DFT results

At the GW (G0W0 from LDA) level, 1T-stannic sulfide (under biaxial strain of +1.6% in the (0001) plane) shows a calculated direct band gap of 2.120 eV. Experiment gives unstrained SnS2 (CdI2 type (C6), P-3m1) a smallest direct gap of 2.88 eV (direct transition, optical absorption).

At the DFT-LDA level, an atomically thin sheet of NbWTe4 (+3% uniaxial strain along the shortest lattice vector) (remark: doubtful) shows an E_strained − E_unstrained of 7.114 meV/atom.

According to DFT (PBEsol), AgAlAs2P2 (C2) (P = 1.5 GPa) (remark: doubtful) has a total (electronic + ionic) dielectric constant of 19.

According to r2SCAN meta-GGA, stannite-type Cu2FeGeSe4 has an enthalpy of formation of -0.3 eV atom⁻¹.

According to DFT-LDA, HfNb3Si4 (Pm) (+2.4% axial strain in the [100] direction) has a near-Fermi-level density of states (DOS, window half-width ≈ 0.2 eV) of 0.532 states/eV per atom.

At the DFT (PBEsol) level, Cr2CN (P4/mmm) (P = 8 GPa) shows a lattice parameter a of 2.834 Å, a lattice parameter c of 4.024 Å, a mass density of 6.680 g cm⁻³, an average nearest-neighbour interatomic distance of 2.004 Å and a mean bond length between the Cr site and its 6 nearest neighbours of 2.007 Å.

At the rev-vdW-DF2 level, PdSeS (Pca21) (-3% uniaxial strain along [010]) shows a lattice parameter a of 5.722 Å, a unit-cell parameter b of 7.163 Å, a lattice parameter c of 5.797 Å, a mass density of 6.079 g cm⁻³, an average nearest-neighbour interatomic distance of 2.302 Å and a shortest Pd–X distance (X in the first shell) of 2.368 Å.

According to DFT (PBE), ScYAl2O6 (R3) has a mass density of 4.340 g cm⁻³, an average nearest-neighbour interatomic distance of 1.961 Å, a lattice parameter a of 5.170 Å, a lattice parameter c of 14.07 Å and a mean bond length between the Y site and its 6 nearest neighbours of 2.301 Å.

At the PBE+U level, Gd5Co2In4 (Pbam) shows a V/N of 24 Å³/atom.

According to DFT (PBEsol), GeSb2SeTe3 (R3m) (+2.4% uniaxial strain along [0001]) has a V/N of 28 Å³/atom.

At the PET-OMat-S (machine-learned potential) level, Zn2SSe (P3m1) (+1.5% axial strain in the [11-20] direction) shows a V/N of 22 Å³/atom.

According to DFT-LDA, TiWMoNi (F-43m) has a near-Fermi-level density of states (DOS, window half-width ≈ 0.2 eV) of 1.266 states/eV per atom and a mean Fermi velocity ⟨v_F⟩ of 2.596 10⁵ m/s.

At the DFT (PBEsol) level, ScGaN2 (P4/mmm) (P = 12 GPa) shows a V/N of 10 Å³/atom.

At the TPSS level, YNbO4 (P21) (-3% biaxial strain in the (001) plane) shows an electron effective mass of 1.64 m_0.

At the DFT (PBE) level, an atomically thin sheet of cobaltous chloride (CoCl2) (-0.75% uniaxial strain along the shortest lattice vector) shows a largest single-site spin moment (m_max) of 2.499 μ_B.

According to PBE+U, LiCa2V3O9 (C2) has a net magnetic moment μ of 0.1 Bohr magnetons per atom.

At the DFT-LDA level, TiNbAl4 (F222) shows a net magnetic moment μ of 0.0 Bohr magnetons per atom.

At the DFT (PBE) level, In3Cu5O4 (Cm) (P = 7.5 GPa) (remark: doubtful) shows a near-Fermi-level density of states (DOS, window half-width ≈ 0.4 eV) of 0.185 states/eV per atom.

According to PBE+D3(BJ), AlB3N4 (Imm2) (P = 8 GPa) has a V/N of 9 Å³/atom.

According to DFT (PBEsol), Ca4BiAs (I4mm) (P = 0.5 GPa) has a V/N of 29 Å³/atom.

At the DFT-LDA level, Mo3VS8 (Imm2) shows a V/N of 17 Å³/atom.

According to rSCAN, WPtSe4 (P2/m) (remark: doubtful: it includes the strain energy of another functional's geometry) has an enthalpy of formation of -0.3 eV atom⁻¹.

At the vdW-DF-cx level, bcc titanium shows a V/N of 17 Å³/atom. In the lab, it shows a volume of 17.68 Å³/atom (298 K, diffraction).

At the PBE+D3(BJ) level, elemental selenium (Se) (R-3m) (P = 1 GPa) shows a near-Fermi-level density of states (DOS, window half-width ≈ 0.2 eV) of 0.470 states/eV per atom and a mean Fermi velocity ⟨v_F⟩ of 16.50 10⁵ m/s.